Computed values

Ca2Ge3O8 [C2/m]; GGA-PBEsol; mean electron effective mass: 0.38 m_e
Ba2Cd4InSi3 [P-4m2], on the lattice of Ba2Ag4InSi3; HISS; calculated band gap: 0.00 eV
K2CuCoH6 [P-3m1]; HSE; elastic constant C33: 146.5 GPa; elastic constant C44: 5.83 GPa; Poisson's ratio (Hill average): 0.266; longitudinal speed of sound in a polycrystal: 4.230 km/s; transverse speed of sound in a polycrystal: 2.390 km/s; elastic Debye temperature: 337.6 K
Y3IrCuNiAl3 [P-6]; GGA-PBEsol; density of states within about 0.4 eV of the Fermi level: 0.760 states/eV per atom
V2Rh [I4/mmm]; SevenNet-0 (machine-learned potential); volume: 13.7 Å³/atom
Al2O3 [Pbcn]; GGA-PBEsol; volume: 8.4 Å³/atom; vs measured: Al2O3 (R-3c): volume 8.47 Å³/atom (diffraction)
ScHf4Tl5 [P4/mmm], on the lattice of ScTi4Tl5; GGA-PBEsol; mean distance to the nearest neighbour: 3.001 Å; mean distance from the Hf site to its 12 nearest neighbours: 3.034 Å
Y2Pt4ZnIn3 [P-4m2]; GGA-PBEsol; reflectance at 589 nm: 53.84 %; refractive index at 589 nm: 2.108; extinction coefficient at 589 nm: 2.933; refractive index at 193 nm: 1.258; extinction coefficient at 193 nm: 1.629
RbCo3O6 [C2/m], +2% biaxial strain in the (010) plane; SevenNet-l3i5 (machine-learned potential); volume: 14.4 Å³/atom
ScCrO4 [I41/amd], spins ferromagnetic; OFR2; net magnetic moment: 0.17 μB/atom
NbCo2 [P63/mmc], -0.5% uniaxial strain along [0001]; GGA-PBEsol; density of states within about 0.4 eV of the Fermi level: 1.449 states/eV per atom; spin polarisation near the Fermi level: -6.30 %; largest spin moment on one atom: 0.618 μB; energy relative to the unstrained cell: 0.242 meV/atom; uniaxial stress, positive in tension: -1.717 GPa
MgTiCdGa [Pmmm], -0.5% biaxial strain in the (010) plane; HSE; density of states within about 0.2 eV of the Fermi level: 0.308 states/eV per atom; mean Fermi velocity: 6.316 10⁵ m/s
η-UO3, +5.4% shear strain between [100] and [010]; r²SCAN; lowest optical phonon at the zone centre (negative if imaginary): 63.79 cm⁻¹; mean electronic relative permittivity: 5.745; long-wavelength refractive index (mean over directions): 2.397
PbZnSbF [P4/nmm]; GGA-PBEsol; volume: 21.2 Å³/atom
ScAg4Sn [F-43m]; r2SCAN-L; volume: 20.0 Å³/atom
ScPtAu2 [P4/mmm]; r2SCAN+SOC; density of states within about 0.2 eV of the Fermi level: 0.741 states/eV per atom
Zr3NbSb2As2 [P-6m2]; SevenNet-0 (machine-learned potential); bulk modulus: 96 GPa
fcc Cu; GFN1-xTB (tight binding); shear modulus (Hill average): 17.89 GPa; Young's modulus (Hill average): 49.58 GPa; elastic constant C11: 86.84 GPa; elastic constant C12: 64.76 GPa; elastic constant C44: 24.73 GPa; Poisson's ratio (Hill average): 0.385; vs measured: shear modulus 48.3 GPa (293 K, 99.9% purity), Young's modulus 120 GPa (hard drawn), C11 168.3 GPa (single crystal, 298 K), C12 124.9 GPa (fcc), C44 75.4 GPa (cubic, single crystal, 298 K), Poisson's ratio 0.35 (fcc, 293 K)
hexagonal ZnTe [P63mc], -2% uniaxial strain along [11-20]; r²SCAN; hole mass (harmonic mean over directions): 0.285 m_e; energy relative to the unstrained cell: 2.572 meV/atom; uniaxial stress, positive in tension: -1.412 GPa; vs measured: unstrained ZnTe (zincblende, F-43m): hole mass 0.68 m_e (300 K)
Sc2Co2Al [Immm]; HSE; volume: 15.5 Å³/atom
Ge7Sn [P-43m]; MACE-MPA-0 (machine-learned potential); volume: 24.7 Å³/atom
TaNb2MoW12 [Fmmm], at 12 GPa; r²SCAN; calculated band gap: 0.00 eV
TiIrCuAl5 [P3m1], +3% biaxial strain in the (0001) plane; MVS; density of states within about 0.2 eV of the Fermi level: 0.502 states/eV per atom
C6H3Cl2NO2 [P21/m], at 6 GPa; r2SCAN+D4 (remark: doubtful); hole mass (harmonic mean over directions): 3.239 m_e